Computed values

Within HSE06+D3, trigonal ordered Ga0.625Al0.375Se0.625S0.375 [P3m1, no. 156] is found to have a calculated minimum vertical band gap of 2.400 eV. monoclinic Ca6 Li1 N3 Na2 Te3 [C2/m, no. 12] (constrained to the Na2LiCa6N3Se3 lattice) was studied in r2SCAN, where its calculated minimum vertical band gap equals 0.412 eV. rhombohedral Ag2 Cl6 La1 Na1 [R3, no. 146] (at 6 GPa) was studied in evGW0@PBEsol, where its calculated minimum vertical band gap equals 4.891 eV. MgZn3SeTe3 [R3m] was studied in HSE06, where its calculated minimum vertical band gap equals 2.380 eV. orthorhombic Al1 As2 Ga2 N1 [Imm2, no. 44] was studied in HSE06, where its calculated minimum vertical band gap equals 0.364 eV. Within SCAN, orthorhombic As1 Au1 S1 [Pca2_1, no. 29] ((001) biaxial strain, ε = +3%) is found to have a calculated minimum vertical band gap of 1.118 eV. Within HSEsol, tetragonal ScN (scandium nitride) [P4_2/mnm, no. 136] is found to have a calculated minimum vertical band gap of 3.379 eV and a mh* (harmonic average over directions) of 1.838 m_0. In experiments on ScN (rock-salt, Fm-3m), the smallest direct gap is 2.1 eV. trigonal ordered ZnSe0.375Te0.625 [P3m1, no. 156] was studied in r2SCAN, where its calculated minimum vertical band gap equals 1.033 eV. Within r²SCAN+D3(BJ), monoclinic C4 O2 S4 [P2_1/c, no. 14] (at 0.5 GPa) is found to have a calculated minimum vertical band gap of 2.704 eV. orthorhombic MgSiN2 [Pna21] (-0.8% uniaxial strain along [001]) was studied in DD-RSH-CAM, where its calculated minimum vertical band gap equals 6.920 eV. In the lab, MgSiN2 (Pna21) shows a smallest direct gap of 6.35 eV (film, optical transmittance). Within HSE06, tetragonal ordered PbMo0.5W0.5O4 [I-4, no. 82] is found to have a calculated minimum vertical band gap of 4.289 eV and a mh* (harmonic average over directions) of 1.303 m_0. tetragonal CaIn2O4 (calcium indate) [I4/mmm, no. 139] was studied in DSH, where its calculated minimum vertical band gap equals 2.993 eV. Experiment gives CaIn2O4 (Pnma) a band gap of 3.2 eV (powder, approximate, RuO2-loaded photocatalyst). Within HSE06, monoclinic Cd5 Se6 Sr1 [C2/m, no. 12] is found to have a calculated minimum vertical band gap of 1.623 eV. double perovskite Ba2UZnO6 ((001) biaxial strain, ε = +3%) was studied in HISS, where its calculated minimum vertical band gap equals 4.437 eV. Within sX-LDA, monoclinic Br3 Se1 [Cm, no. 8] (at 3 GPa) is found to have a calculated minimum vertical band gap of 1.995 eV. Within revM11, trigonal ordered Ga0.75Al0.25Se0.75S0.25 [P3m1, no. 156] ((0001) biaxial strain, ε = +1.5%) is found to have a calculated minimum vertical band gap of 6.157 eV.